Computed values

| Compound | Space group | System | Functional | Result | measured |
|---|---|---|---|---|---|
| lithium indium disulfide | Pna2₁ | - | PBE | longest S bond length in the first coordination shell 2.502 angstrom | - |
| Au2BiSbSe4 | Cc | - | PBE | mh* (harmonic average over directions) 1.475 m_0 | - |
| PbSnO₂ | - | isolated sheet, +2% uniaxial strain in its plane, at right angles to a shortest lattice vector | PBE | lattice parameter a 4.086 angstrom; b-axis length 7.545 angstrom; mean NN distance 2.232 angstrom; vertical height h between the lowest and highest atoms 2.462 angstrom; shortest Sn–neighbor distance in the first coordination shell 2.189 angstrom; longest Sn bond length in the first coordination shell 2.284 angstrom | - |
| Pt₃Fe | Cmmm | +1.5% biaxial strain in the (001) plane | PET-OMat-S (machine-learned potential) | elastic strain energy 6.935 meV atom⁻¹; average in-plane stress (tensile positive) 4.930 GPa | - |
| TiTaAl₆ | Cmmm | +1.5% biaxial strain in the (010) plane | PET-OMAD-S (machine-learned potential) | elastic strain energy 5.854 meV atom⁻¹; average in-plane stress (tensile positive) 3.914 GPa | - |
| PbMg₃Se₂Te₂ | Pm | - | SevenNet-l3i5 (machine-learned potential) | bulk elastic modulus 30 GPa | - |
| Pb2BiNbO6 | Amm2 | +1% uniaxial strain along [001] | CHGNet 0.3.0 (machine-learned potential) | average volume per atom 19 Å³ per atom | - |
| high-temperature lanthanum orthoborate | - | - | PBE | mass density 5.009 g/cc; mean NN distance 1.587 angstrom; lattice parameter a 4.189 angstrom; b-axis length 5.129 angstrom; c 6.429 angstrom; conventional-cell β 108.4 deg | density 5.06 g/cm³ (high-temperature monoclinic, directly measured density), a = 6.348, b = 5.084, c = 4.186 Å (diffraction, on the paper's own axes) |